- delafossite FeCuO2 [R-3m, No. 166]: HISS (remark: without LO-TO splitting) highest phonon wavenumber at q = 0 (without LO–TO splitting) 732 cm-1; vs experiment: highest zone-centre phonon 692 cm⁻¹ (delafossite 3R rhombohedral, single crystal, 300 K, polarized micro-Raman)
- ZrAl2O5 [Cmcm, No. 63]: r²SCAN+D3(BJ) (remark: without LO-TO splitting) highest phonon wavenumber at q = 0 (without LO–TO splitting) 865 cm-1